hexagonal Ca₂Sr₇ (P6̄2m) was studied in r2SCAN, where its mean atomic volume equals 53.9 Å^3/atom. YPt3Al9 (R32) was studied in r2SCAN, where its mean atomic volume equals 17.5 Å^3/atom. Within r2SCAN+rVV10, trigonal YBa₂Se₃ (P3̄m1) is found to have a mean atomic volume of 30.9 Å^3/atom. Within r2SCAN+rVV10, orthorhombic GaBa₃Se₄Cl (Pnma) is found to have a mean atomic volume of 30.4 Å^3/atom. When it is measured, the volume is 30.33 Å³/atom (153 K, diffraction). Within r2SCAN+U+rVV10, Rb3NaV2Br9 (C2/m) is found to have a mean atomic volume of 30.1 Å^3/atom. Within r2SCAN, monoclinic Zr₄NSe₅ (C2/m) is found to have a mean atomic volume of 21.2 Å^3/atom. Within r2SCAN, tetragonal Zn₄AuAg₃ (I4/mmm) is found to have a mean atomic volume of 15.5 Å^3/atom. Within r2SCAN, Mg5CrRh6 (Immm) is found to have a mean atomic volume of 14.5 Å^3/atom. Within r2SCAN+rVV10, monoclinic TiCuKBr₆ (C2) is found to have a mean atomic volume of 30.4 Å^3/atom. cubic Pu₂La₂O₇ (Fd3̄m) was studied in r2SCAN, where its mean atomic volume equals 15.7 Å^3/atom. Within r2SCAN+rVV10, Cs2LaYSe4 (P2/m) is found to have a mean atomic volume of 33.9 Å^3/atom. Within r2SCAN, tetragonal Zn₄Cu₂Sr (I4/mmm) is found to have a mean atomic volume of 16.1 Å^3/atom. Within r2SCAN, hexagonal Zr₅Ge₃ (P6₃/mcm) is found to have a mean atomic volume of 19.9 Å^3/atom. MgRu2Sb2 (I4/mmm) was studied in r2SCAN, where its mean atomic volume equals 20.9 Å^3/atom. Within r2SCAN, tetragonal AuRhMg₂ (P4/mmm) is found to have a mean atomic volume of 15.8 Å^3/atom. tetragonal Ag₃Pd₁₂Ti (P4/mmm) was studied in r2SCAN, where its mean atomic volume equals 15.3 Å^3/atom. Within r2SCAN, KNa6Au4 (P-6m2) is found to have a mean atomic volume of 26.4 Å^3/atom. Within r2SCAN, La2Pd6Ge (C2/m) is found to have a mean atomic volume of 19.0 Å^3/atom. monoclinic Pd₂NiSe₄ (C2/m) was studied in r2SCAN, where its mean atomic volume equals 18.4 Å^3/atom. Within r2SCAN, tetragonal Zn₄AuPd₅ (P4/mmm) is found to have a mean atomic volume of 14.4 Å^3/atom. orthorhombic MnTeI (Pmmn) was studied in r2SCAN+rVV10, where its mean atomic volume equals 29.9 Å^3/atom. Within r2SCAN, monoclinic Bi₂Ba₂Si₄O₁₃ (C2/c) is found to have a mean atomic volume of 14.4 Å^3/atom. Within r2SCAN, orthorhombic Nb₃HfC₄ (Cmmm) is found to have a mean atomic volume of 11.5 Å^3/atom. Within r2SCAN+rVV10, triclinic Hg₂CuRbI₆ (P1) is found to have a mean atomic volume of 41.0 Å^3/atom. Sr3Ir2Ga3 (Cmcm) was studied in r2SCAN, where its mean atomic volume equals 24.4 Å^3/atom. Within r2SCAN, Hf2Co2Ir (P4/mbm) is found to have a mean atomic volume of 15.1 Å^3/atom. rhombohedral PtMn₃Nb₂ (R3̄m) was studied in r2SCAN, where its mean atomic volume equals 15.3 Å^3/atom. tetragonal Rh₂LaGeSi (I4mm) was studied in r2SCAN, where its mean atomic volume equals 18.1 Å^3/atom. Within r2SCAN+rVV10, triclinic C₁₀H₁₈Cu₃N₄O₁₆P₄ (P1̄) is found to have a mean atomic volume of 9.0 Å^3/atom. cubic CoMn₂₂C₆ (Fm3̄m) was studied in r2SCAN, where its mean atomic volume equals 10.6 Å^3/atom. Within r2SCAN, tetragonal In₃Sc₂Y (P4/mmm) is found to have a mean atomic volume of 23.6 Å^3/atom. D022-MgAl3 (I4/mmm) was studied in r2SCAN, where its mean atomic volume equals 17.3 Å^3/atom.